DFT-PBEsol run on ordered InAs0.75Sb0.25 (space group Cm) finished: volume = 30 Å³ per atom
DFT-r2SCAN run on B1 ScP finished: volume = 19 Å³ per atom; vs measured: volume = 18.74 Å³/atom (diffraction)
SevenNet-0 (machine-learned potential) run on Ba2SnTiO6 (space group P4mm), started as P4mm finished: volume = 14 Å³ per atom
DFT-PBE run on NbCr2Si6 (space group C222), +2% biaxial strain in the (001) plane finished: volume = 13 Å³ per atom